DFT results

crystal, space group, system, method, result, measured
CdHgBaSb₂, "Pnma, no. 62", temperature: 300, r2SCAN+rVV10, lattice thermal conductivity along c at 300 K by the Boltzmann equation in r2SCAN 0.52 W/(m K), -
PtLa₂B₅, "P4/mbm, no. 127", -, "a learned potential, on a structure that the potential relaxed and DFT didn't", "volume by a learned potential, on a structure that it relaxed and DFT didn't 13.78 Å³ per atom; formation energy by a learned potential, on a structure that it relaxed and DFT didn't -0.475 eV per atom; energy above rivals by a learned potential, on a structure that it relaxed and DFT didn't 251 meV per atom", -
Y₄BS₃, "Pm3̄m, no. 221", -, DFT-r2SCAN, density 4.66 g/cm³; states at Fermi level 0.234 per eV per atom, -
MoLa₆O₁₂, "R3̄, no. 148", -, "strained cells' levels (r2SCAN, without spin-orbit coupling)", electrons' deformation potential 1.5 eV, -
TaZr₃Sc₃N₈, "R3̄m, no. 166", -, DFT-r2SCAN, least plasma energy over polarisations 4.54 eV; ratio of the second-greatest to the greatest of the three principal plasma energies 1; share of sunlight that a flat surface absorbs 57 %; transmittance of daylight through a film 10 nm thick 87 %; plasmonic quality −ε1/ε2 at 633 nm 0.00; reflectance at 633 nm 6 %, -
Zn₃Li₅NaSe₃S₃, "P31m, no. 157", -, DFT-r2SCAN, "electronic permittivity 4.92; lowest optical vibration at Γ 93 cm⁻¹; highest vibration at Γ, with the longitudinal shift 433 cm⁻¹; mean frequency of the polar vibrations 177 cm⁻¹", -
Ca₂Na₅N, "R3̄m, no. 166", -, r2SCAN+rVV10, bulk modulus 15 GPa, -
ScSiTe₃, "R3̄, no. 148", "temperature: 900, bands: hse06", "Boltzmann transport at a constant relaxation time (r2SCAN's bands fitted to HSE06's, with spin-orbit coupling)", Seebeck coefficient without doping at 900 K 93 μV/K, -
ordered ScGa₀.₅Al₀.₅, "Fm3̄m, no. 225", -, r2SCAN+rVV10, formation energy -0.54 eV per atom, -
merenskyite (PdTe₂), -, -, r2SCAN+rVV10, computed band gap 0.00 eV, "band gap 0 eV (a metal, no gap)"
half-Heusler LuPtBi, F-43m, -, "r2SCAN+rVV10, with independent particles", film's extinction coefficient k at 193 nm 2.69; film's refractive index n at 193 nm 1.97; thickness for an optical density of 3 at 193 nm 39 nm, -
SnAs₂, "Pbam, no. 55", "temperature: 900, bands: hse06, carriers: holes, doping: 19", perturbation theory (r2SCAN), "electronic permittivity, as AMSET was given it 14.4", -